Computed values

When ZrNiIr [P6_3/mmc, #194] is calculated with r²SCAN, the surface energy γ of the lowest-energy face in its most stable termination is 2.01 J m⁻² and the work function of the most stable termination of the lowest-energy surface is 3.11 eV. When ZrNI [R-3m, #166] is calculated with HSE, the calculated band gap E_g is 1.5 eV. When the (021) MgCoAl4 surface [Cmcm, #63] is calculated with r²SCAN, the surface formation energy is 1.3 J m⁻². When Ti3MoIr2 [P-3m1, #164] (species: O2) is calculated with r²SCAN, the energy released on O2 uptake is 8.96 eV per molecule and the gravimetric O2 uptake in the first step is 5.1 %. We ran LDA on the (10-10) Sc2MgN surface [P6_3/mmc, #194] and found that its surface formation energy is 1.3 J m⁻². As measured, CuSe3Br (phase not stated) has an optical gap of 2.0 eV (single crystal, 298 K, approximate value, spectral reflectance). We ran HSE on CuSe3Br [Pmna, #53] and found that its calculated band gap E_g is 1.8 eV. We ran r²SCAN on the neutral oxygen vacancy (VO) in RuIrO4 [Cmmm, #65] and found that its change in total supercell magnetisation on introducing a vacancy is 0.06 Bohr magnetons. We ran r2SCAN+rVV10 on Sr3Ni4As4 [Immm] and found that its mean atomic volume is 19 Å³/atom. When Sr2BN2I [P2_1/m, #11] is calculated with PBEsol ΔSCF, scaled to measurement, the estimated energy of the first Ce³⁺ 4f–5d absorption band is 2.93 eV. When the (100) SrNi2V2O8 surface [I4_1cd, #110] is calculated with r2SCAN+U (remark: may be polar), the surface formation energy is 1.2 J m⁻². We ran r2SCAN+rVV10 on Sc6RuBi2 [P-62m, #189] (remark: the magnetic order is undecided) and found that its net magnetization is 0.1 μ_B/atom. When Pb7Ti16O46(CO2) [C2/m] is calculated with B3LYP, the mean atomic volume is 12 Å³/atom. When Ga7AlBi8 [F-43m] is calculated with r2SCAN+rVV10, the E_f is 0.0 eV atom⁻¹. When Cd2Sn2SbAs3 [C2] is calculated with r2SCAN+rVV10, the mass density is 5.69 g/cm³, the energy relative to the most stable decomposition products is 11 meV per atom and the cohesive energy is 2.82 eV atom⁻¹. When Hf2ZrN4 [Cmcm, #63] is calculated with G0W0 from r2SCAN (with r2SCAN's spin-orbit coupling added), the calculated spin-orbit-corrected G0W0 minimum direct gap is 0.94 eV and the smallest vertical gap minus band gap by single-shot GW including spin-orbit effects is 0.25 eV. When Pt2Sn3 [P63/mmc] is calculated with r²SCAN, the mass density is 11.46 g/cm³, the energy relative to the most stable decomposition products is -6 meV per atom, the cohesive energy is 4.71 eV atom⁻¹ and the density of states at the Fermi energy is 0.30 per eV per atom.